DFT results

CdSn2S2Se (P3m1, No. 156) by HSE12 → computed band gap 0.75 eV
Al7N2P4As (R3m, No. 160) by HSE06 → computed band gap 0.45 eV
ordered Mg0.75Hg0.25Se (R-3m, No. 166) by HSEsol → computed band gap 0.85 eV
In2Ga3P4Sb (Imm2, No. 44), on the lattice of Ga3In2As4Sb by HSE06 → computed band gap 0.31 eV
Nb4Si3GeS4 (I-42m, No. 121) by HSE06+D3(BJ) → computed band gap 0.00 eV
B2 MnRh, on the lattice of RhGa by HSE06 → computed band gap 0.00 eV
r-BN (R3m), at 3 GPa by sX-LDA → computed band gap 4.86 eV [measured: BN (3-layer polytype, R3m) at ambient pressure: optical gap 5.95 eV (8 K, micro-photoluminescence)]
LuScTe3 (Cmc21, No. 36) by r²SCAN+D3(BJ) → computed band gap 0.93 eV
CuAl (P6/mmm, No. 191), -1.2% uniaxial strain along [1-100] by HSE06 → computed band gap 0.00 eV [measured: unstrained CuAl (C2/m): band gap 0 eV (metallic, no gap)]
NiFe3Ti8 (P422, No. 89) by mBEEF → computed band gap 0.00 eV
wurtzite AlAs (P63mc) by HSE06 → computed band gap 2.41 eV [measured: AlAs (zincblende, F-43m): band gap 2.15 eV (300 K, indirect, excitonic gap, photoluminescence)]
BaSr2S3 (Immm) by evGW0@PBEsol → computed band gap 3.28 eV
Ca2NI (P63/mmc, No. 194), at 1 GPa by HISS → computed band gap 3.90 eV
Pd3ZrSc2 (Immm, No. 71) by WC → computed band gap 0.00 eV
GaY2La (P4/mmm, No. 123) by TASK → computed band gap 0.00 eV
Zn2LiNaCs2O4 (Cm, No. 8) by PBE0-1/3+SOC → computed band gap 5.00 eV
ordered MgS0.5Se0.5 (R-3m, No. 166) by HSE06 → computed band gap 2.88 eV
CuSr (R-3m, No. 166), -1% uniaxial strain along [0001] by HSE06 → computed band gap 0.00 eV
BiPbO2F (P21/m, No. 11), +1.5% uniaxial strain along [001] by HSE06 → computed band gap 3.28 eV
LaBr2Cl (Cmcm, No. 63) by HSE06 → computed band gap 4.64 eV
AuNiPdTi (I-4m2, No. 119) by optPBE-vdW → computed band gap 0.00 eV
PbSc2S4 (R-3m, No. 166) by SCAN → computed band gap 0.00 eV
fluorite-type Al2Au by HSEsol+SOC → computed band gap 0.00 eV [measured: band gap 0 eV (a metal, no gap)]
Ag2CaAs2 (I4/mmm, No. 139) by PBEsol → computed band gap 0.00 eV